Calculations on monoclinic Mo24N13 [Pm, monoclinic] with r²SCAN yield a volume of 11.8 Å³ per atom.
Calculations on orthorhombic Ti2W3O13 [C2221, orthorhombic] with r2SCAN+U yield a volume of 13.0 Å³ per atom.
Calculations on cubic TiTa15Pt16Ga16 [I-43m, cubic] with r²SCAN yield a volume of 18.1 Å³ per atom.
With r2SCAN+rVV10, we obtain for trigonal Ga38As33 [P31m, trigonal] a volume of 22.7 Å³ per atom.
With r2SCAN+rVV10, we obtain for cubic LiPdIn2 [Fm-3m, cubic] a volume of 17.3 Å³ per atom.
With r2SCAN+rVV10, we obtain for tetragonal Ta12V4InSe7 [P4mm, tetragonal] a volume of 17.9 Å³ per atom.
Calculations on Na2AuAs [Cmcm] with r2SCANh yield a volume of 22.4 Å³ per atom.
With r2SCAN+rVV10, we obtain for hexagonal Sr3CuSbTe2 [P63/mmc, hexagonal] a volume of 31.9 Å³ per atom.
With r²SCAN, we obtain for monoclinic BiIn2O3F3 [P2/c, monoclinic] a volume of 13.9 Å³ per atom.
With r²SCAN, we obtain for rhombohedral Hf3BN [R-3m, rhombohedral] a volume of 14.5 Å³ per atom.
Calculations on chalcopyrite silver selenogallate with r2SCAN+rVV10 yield a volume of 24.5 Å³ per atom. As measured, it has a volume of 24.26 Å³/atom (diffraction).
With r2SCAN+rVV10, we obtain for tetragonal Cs2Mg25Te26 [P-4m2, tetragonal] a volume of 34.0 Å³ per atom.
With r²SCAN, we obtain for rhombohedral SrCa2CdO4 [R-3m, rhombohedral] a volume of 14.3 Å³ per atom.
Calculations on monoclinic Zr19C16As4 [C2/m, monoclinic] with r²SCAN yield a volume of 14.3 Å³ per atom.
Calculations on rhombohedral SiBCP [R3m, rhombohedral] with r2SCAN+rVV10 yield a volume of 11.2 Å³ per atom.
Calculations on tetragonal Mn5In2N5 [I4/mmm, tetragonal] with r²SCAN yield a volume of 12.4 Å³ per atom.
Calculations on orthorhombic Cd4TeSe3 [Pmm2, orthorhombic] with r2SCAN+rVV10 yield a volume of 29.8 Å³ per atom.
Calculations on La12CuNi5O24 [P-1] with r2SCAN+U yield a volume of 13.7 Å³ per atom.
With r2SCAN+U+rVV10, we obtain for hematite (diiron trioxide) a volume of 10.1 Å³ per atom. As measured, it has a volume of 10.09 Å³/atom (diffraction).
With r2SCAN+rVV10, we obtain for orthorhombic Al3AsP2 [Cmc21, orthorhombic] a volume of 21.1 Å³ per atom.
With r2SCAN+rVV10, we obtain for Al14Sb17 [R3m] a volume of 29.9 Å³ per atom.
With PBEsol, we obtain for KBaScWO6 [F-43m] a volume of 13.1 Å³ per atom.
Calculations on Li2ZrN2 [P63mc] with r²SCAN yield a volume of 10.4 Å³ per atom.
With r2SCAN+rVV10, we obtain for tetragonal AgAu2TaTe4 [P-42m, tetragonal] a volume of 30.7 Å³ per atom.